Benchmark for olivine LiNiPO4

### Static dielectric constant
| source | value | notes |
|---|---|---|
| r2SCAN+U, with HSE06's ε∞ | 7.2 | calculated |
| measured | 5.18 | ceramic, microwave frequency, sintered at 825 C, over 95% dense |

### Volume
| source | value | notes |
|---|---|---|
| BEEF-vdW | 10.2 Å³/atom | calculated |
| vdW-DF3-opt2 | 9.75 Å³/atom | calculated |
| GGA-PBEsol | 9.65 Å³/atom | calculated |
| HSE | 9.84 Å³/atom | calculated |
| PBE+U | 10.11 Å³/atom | calculated |
| r²SCAN | 9.75 Å³/atom | calculated |
| AM05 | 9.74 Å³/atom | calculated |
| DFT-LDA | 9.22 Å³/atom | calculated |
| rev-vdW-DF2 | 9.82 Å³/atom | calculated |
| r2SCAN+U | 9.81 Å³/atom | calculated |
| GGA-PBE | 10.1 Å³/atom | calculated |
| HSEsol | 9.53 Å³/atom | calculated |
| r2SCANh | 9.7 Å³/atom | calculated |
| rVV10 | 10.06 Å³/atom | calculated |
| measured | 9.81 Å³/atom | diffraction |

### Curie-Weiss temperature
| source | value | notes |
|---|---|---|
| r2SCAN+U | -39 K | calculated |
| measured | -79 K | orthorhombic |